λ-MnO$_2$ by vdW-DF2 (remark: not the ground state) -> max. atomic spin moment m$_s$ 2.735 Bohr magnetons; vs experiment: MnO2 (rutile, P42/mnm): ordered moment = 2.34 μB (for Mn, neutron scattering)
Cu$_2$CrGaO$_4$ (C2/m, No. 12) by r2SCAN+rVV10 -> max. atomic spin moment m$_s$ 2.554 Bohr magnetons
GeCu$_2$O$_4$ (Fddd, No. 70) by GGA-PBEsol -> max. atomic spin moment m$_s$ 0.549 Bohr magnetons; vs experiment: GeCu2O4 (I41/amd): ordered moment = 0.89 μB (for Cu, roughly, at 2 K, by neutron diffraction, on a powder)
AcTlI, neutral antisite Tl on the I sublattice in a sheet, 24-atom cell by HSE (remark: doubtful) -> max. atomic spin moment m$_s$ 0.663 Bohr magnetons
Sc3FeC4 (Immm), (010) surface, 10.8 Å film by r²SCAN -> max. atomic spin moment m$_s$ 2.496 Bohr magnetons
Fe2Te (P-3m1) by HSE12s -> max. atomic spin moment m$_s$ 3.246 Bohr magnetons
BaIrSbO$_6$ (P312, No. 149) by DFT-LDA -> max. atomic spin moment m$_s$ 1.066 Bohr magnetons
CoPt$_3$ (111) surface (Pm$\bar{3}$m, No. 221), 8.8 Å film by r²SCAN -> max. atomic spin moment m$_s$ 2.307 Bohr magnetons